Computed values

tetragonal Au2S4SiZn (#82) was studied in PBEsol (remark: without LO-TO splitting), where its highest phonon wavenumber at q = 0 (without LO–TO splitting) equals 468 cm^-1.
Within PET-MAD-S 1.6 (machine-learned potential), orthorhombic AlBGaP3 (#20) (remark: without LO-TO splitting) is found to have a highest phonon wavenumber at q = 0 (without LO–TO splitting) of 649 cm^-1.
rhombohedral Al3As2InSb2 (#160) (at 1.5 GPa) was studied in PBEsol (remark: without LO-TO splitting), where its highest phonon wavenumber at q = 0 (without LO–TO splitting) equals 370 cm^-1.
tetragonal Al3Ru4W (#139) was studied in SevenNet-l3i5 (machine-learned potential) (remark: without LO-TO splitting), where its highest phonon wavenumber at q = 0 (without LO–TO splitting) equals 283 cm^-1.
trigonal Ga5InP5Sb (#156) was studied in PET-OMat-S (machine-learned potential) (remark: without LO-TO splitting), where its highest phonon wavenumber at q = 0 (without LO–TO splitting) equals 361 cm^-1.
As5P3 (P3m1) (+2% uniaxial strain along [11-20]) was studied in r²SCAN+D3(BJ) (remark: without LO-TO splitting), where its highest phonon wavenumber at q = 0 (without LO–TO splitting) equals 399 cm^-1.
Within PBEsol, Mg5TiGa2 (C222) (remark: without LO-TO splitting) is found to have a highest phonon wavenumber at q = 0 (without LO–TO splitting) of 302 cm^-1.
orthorhombic Co5Ge4Ir2Ni (#42) was studied in PBEsol (remark: without LO-TO splitting), where its highest phonon wavenumber at q = 0 (without LO–TO splitting) equals 342 cm^-1.
monoclinic Be2Se3TeZn2 (#6) (+2% biaxial strain in the (100) plane) was studied in r2SCAN (remark: without LO-TO splitting), where its highest phonon wavenumber at q = 0 (without LO–TO splitting) equals 482 cm^-1.
Within HSEsol, NiAlGe (F-43m) (+0.8% uniaxial strain along [110]) (remark: without LO-TO splitting) is found to have a highest phonon wavenumber at q = 0 (without LO–TO splitting) of 302 cm^-1.
Measurements on Ba2MgO6Te (Fm-3m) find a highest zone-centre phonon of 724 cm⁻¹ (powder, Raman). Within MACE-MPA-0+D3(BJ) (machine-learned potential), double perovskite Ba2MgO6Te (remark: without LO-TO splitting) is found to have a highest phonon wavenumber at q = 0 (without LO–TO splitting) of 685 cm^-1.
monoclinic GaInS2 (#11) (+1.6% biaxial strain in the (010) plane) was studied in r2SCAN (remark: without LO-TO splitting), where its highest phonon wavenumber at q = 0 (without LO–TO splitting) equals 424 cm^-1.
monoclinic Cd2Mg3O5 (#12) was studied in r2SCAN (remark: without LO-TO splitting), where its highest phonon wavenumber at q = 0 (without LO–TO splitting) equals 554 cm^-1.
Within PET-OMAD-S (machine-learned potential), tetragonal Cu2Se4ZnZr (#82) (remark: without LO-TO splitting) is found to have a highest phonon wavenumber at q = 0 (without LO–TO splitting) of 261 cm^-1.
tetragonal CsGaInO4Rb (#82) (at 6 GPa) was studied in r2SCAN (remark: without LO-TO splitting), where its highest phonon wavenumber at q = 0 (without LO–TO splitting) equals 768 cm^-1.
Within PBEsol, cubic zinc hexafluorotitanate (#225) (+1.5% biaxial strain in the (001) plane) (remark: without LO-TO splitting) is found to have a highest phonon wavenumber at q = 0 (without LO–TO splitting) of 649 cm^-1.